Calculated properties

HfCu2Si2 [I4/mmm, #139] by DFT-LDA => density of states within about 0.2 eV of the Fermi level 0.268 states/eV per atom
SrO2 (strontium dioxide) [C2/c, #15], ε_biax = -0.75% in the (001) plane by GLLB-SC => computed smallest direct gap 5.885 eV
Sr2AgAuCu2Si4 [C222, #21] by DFT-LDA (remark: doubtful: it includes the strain energy of another functional's geometry) => formation energy -0.4 eV/atom
BeCu2I4 [I-42m, #121] by DFT (PBEsol) => mean electron effective mass 0.23 m_e
2H-tantalum(IV) sulfide, +3% [11-20] uniaxial strain, lateral dimensions fixed by BEEF-vdW (remark: without LO-TO splitting) => highest zone-center phonon frequency 382 cm-1; vs observed: unstrained TaS2 (2H, P63/mmc): highest zone-centre phonon 400 cm⁻¹ (Raman spectroscopy)
Cu2CdGeS2Te2 [Fmm2, #42] by r2SCAN meta-GGA => lowest optical phonon at the zone centre (negative if imaginary) 46.02 cm⁻¹, mean lattice thermal conductivity at 300 K 2.966 W/(m K), mean lattice thermal conductivity at 300 K with a single isotope of each element 2.993 W/(m K)
CsLiS [P-6m2, #187] by DFT (PBEsol) => shear modulus (Hill average) 16.13 GPa, Young's modulus (Hill average) 40.23 GPa, elastic constant C11 51.07 GPa, elastic constant C12 18.13 GPa, elastic constant C13 11.74 GPa
TaNbP2O10 [Amm2] by DFT (PBEsol) => static dielectric constant 17
Sc3InAlN5 [I4mm, #107] by r2SCAN meta-GGA => volume 11 Å³/atom
PF5 (phosphorus(V) fluoride) [P6_3/mmc, #194], 1 GPa by revM11 => computed smallest direct gap 15.84 eV
Pb3Se4 [Pbam, #55] by SevenNet-0 (machine-learned potential) (remark: without LO-TO splitting) => highest zone-center phonon frequency 143 cm-1
Ba3MgO4 [Pm-3m, #221] by r2SCAN meta-GGA => hole mass (harmonic mean over directions) 0.874 m_e